DFT results

formula & space group & functional & result & experiment \\
\hline
half-Heusler TiNiSn & F-43m & DFT (LDA) & atomic volume 16 A^3/atom & volume = 17.47 Å³/atom (diffraction) \\
Cu$_2$InScO$_4$ & R-3m & DFT (PBEsol) & average electron effective mass 0.49 m_e & - \\